DFT-r2SCAN run on ZrCo₂ (P6₃/mmc, #194) finished: formation energy = -0.20 eV per atom; vs expt.: ZrCo2 (Fd-3m): formation enthalpy = -0.371 eV/atom (298 K, direct synthesis calorimetry)
DFT-r2SCAN run on SrIn₂RuO₆ (Pnma, #62) finished: calculated least direct gap = 0.51 eV
PBEsol+DMFT at 600 K with a fixed double counting and no 4f levels on trivalent Ce, paramagnetic run on Ce₂MnN₃ (Immm, #71), double counting: fixed, bands: pbesol, kelvin: 600 finished: paramagnet's gap by DMFT = 0.0 eV, paramagnet's largest lasting local moment along one axis by DMFT = 3.26 μB, largest instantaneous local moment along one axis by DMFT = 3.48 μB
DD-r²SCANH with spin-orbit coupling run on CsZnSb (P6₃/mmc, #194) finished: excess of the least direct gap over the band gap by DD-r2SCANH = 0.15 eV
a learned potential, harmonic, on a structure that the potential relaxed and DFT didn't run on CoNi₅Si₃ (Amm2, #38) finished: lowest optical phonon at Γ (negative if imaginary) by a learned potential = 145 cm⁻¹, highest phonon at Γ without the LO shift by a learned potential = 418 cm⁻¹, lowest phonon among the waves that double the cell (negative if imaginary) by a learned potential = 87 cm⁻¹, most imaginary phonon (negative, or 0 if there is none) by a learned potential = 0 cm⁻¹, top of the phonon spectrum by a learned potential = 428 cm⁻¹, mean phonon frequency by a learned potential = 242 cm⁻¹
r²SCAN+U+rVV10 run on Mn₂FeWO₆ (P1, #1) finished: bulk modulus = 156 GPa
DFT-r2SCAN run on YMg₃N₃ (P6₃/mmc, #194) finished: calculated least direct gap = 2.69 eV
DFT-HSE06 run on Cs₅Pt₄In (I4̄, #82) finished: calculated band gap = 0.74 eV
DFT-HSE06 run on Mn₂FeO₃ (Ibam, #72) finished: calculated band gap = 2.21 eV
DFT-r2SCAN run on CaCuZnMnSe4 (Cm) finished: calculated band gap = 0.00 eV
DFT-HSE06 run on CsCoO2 (Fdd2) finished: mean altermagnetic splitting in HSE06 = 0.044 eV
r²SCAN+rVV10 run on Sn₂GeO₆ (Pnma, #62) finished: volume = 12.2 Å³ per atom
DFT-r2SCAN run on HfInGa₂ (P2/m, #10) finished: volume = 19.7 Å³ per atom
DFT-r2SCAN run on Bi₄Se₅ (P3̄m1, #164) finished: magnetic moment = 0.00 μB per atom
r²SCAN+rVV10 run on CsKAg₄Te₂Se (P4/nmm, #129) finished: volume = 28.1 Å³ per atom
r²SCAN+rVV10 run on HfO(NO₃)₂ (Immm, #71) finished: volume = 13.4 Å³ per atom